First-principles data

crystal; space group; case; functional; remark; mean atomic volume [Å^3/atom]; measured
Al2Cu3NiO6; C2/m, no. 12; -; DFT-PBEsol; doubtful: it relaxed to a cell whose proportions differ from the given one's by over 8%; 10.0; -
Br4Li2Sr; C2/m, no. 12; -; DFT-r2SCAN; -; 31.0; -
AgPtZn2; P4/mmm, no. 123; -; r2SCAN+SOC; -; 14.9; -
MoSi; Cmcm, no. 63; -; AM05; -; 13.8; -
rutile WO2; P42/mnm; -; DFT-r2SCAN; -; 11.0; WO2 (P21/c): volume 11.09 Å³/atom (diffraction)
Ag2Bi2O2SSe; P4mm, no. 99; -; rVV10; -; 19.3; -
CaFeCoP2; I-4m2; -; DFT-PBEsol; -; 13.6; -
La3SbBiAs; C2/c; at 1.5 GPa; r2SCAN+SOC; -; 33.0; -
AlCuMgPt; F-43m, no. 216; -; PET-OMat-S (machine-learned potential); -; 14.7; -
BiBrCdS2; C2/m, no. 12; -; DFT-PBEsol; -; 24.3; volume 24.94 Å³/atom (293 K, diffraction)
Ag2Fr2Te4Ti; C222, no. 21; -; DFT-r2SCAN; -; 37.5; -
Nb10PbSn; C2/m, no. 12; -; r2SCAN+rVV10+SOC; -; 18.5; -